Calculated properties

Task: estimate the r²SCAN result for GdScMg₆ [Fm3̄m].
Answer: volumetric mass density 2.98 g/cm³, cohesive energy 2.35 eV atom⁻¹ and D(E_F) 0.673 per eV per atom

Q: What does r²SCAN give for MnFe2O4 [R3m]?
A: The volumetric mass density is 5.10 g/cm³, the formation energy with respect to competing phases is 16 meV atom⁻¹, the cohesive energy is 5.19 eV atom⁻¹ and the D(E_F) is 0.38 per eV per atom.
When MnFe2O4 (jacobsite, Fd-3m) is measured, the density is 5.1 g/cm³.

Task: estimate the GGA-PBE result for UNb₅B₄ [P4/m].
Answer: E_f -0.39 eV atom⁻¹

Q: What does HSE give for SrAcNI₂ [C2/m]?
A: The calculated smallest direct gap is 2.89 eV.

Task: estimate the GGA-PBE result for LaCoSi [P2₁3].
Answer: magnetization M 0.00 μ_B/atom

Task: estimate the r²SCAN result for Cs₂NaP₇ [P1].
Answer: volumetric mass density 2.73 g/cm³, formation energy with respect to competing phases 37 meV atom⁻¹ and cohesive energy 3.10 eV atom⁻¹

Q: What does r²SCAN+U give for CuGaCr₄O₈ [F4̄3m]?
A: The magnetization M is 0.00 μ_B/atom.

Q: What does GGA-PBE give for MnNi₃Ge [P4/nmm]?
A: The cell volume per atom is 12.9 Å³ per atom.

Task: estimate the RPBE against the same mixture result for CsLa₂CuSe₆ [C2/c] (compare: mixture).
Answer: ΔE_RPBE vs. competing-phase mixture -28 meV atom⁻¹

Task: estimate the r²SCAN result for PrMg2PdSb [I4/mmm].
Answer: cell volume per atom 22.8 Å³ per atom

Task: estimate the r²SCAN result for EuYbPCl [R3m].
Answer: cell volume per atom 25.2 Å³ per atom

Q: What does r²SCAN+rVV10 give for KMnHO [Cc]?
A: The volumetric mass density is 3.04 g/cm³ and the cohesive energy is 3.49 eV atom⁻¹.

Q: What does r²SCAN+U give for LiLa₃Mn₂O₉ [P3̄c1]?
A: The magnetization M is 0.00 μ_B/atom.

Q: What does r²SCAN+U give for Ga₂O₃ [Pbcn] (spin polarisation off)?
A: The cell volume per atom is 9.4 Å³ per atom.
Experiment gives Ga2O3 (C2/m) a volume of 10.44 Å³/atom (273 K, diffraction).

Q: What does r²SCAN+U give for Li6Mn7O16 [C2/m]?
A: The volumetric mass density is 3.91 g/cm³ and the formation energy with respect to competing phases is 94 meV atom⁻¹.

Task: estimate the GGA-PBEsol result for MnO(OH) [Cm].
Answer: magnetization M 0.00 μ_B/atom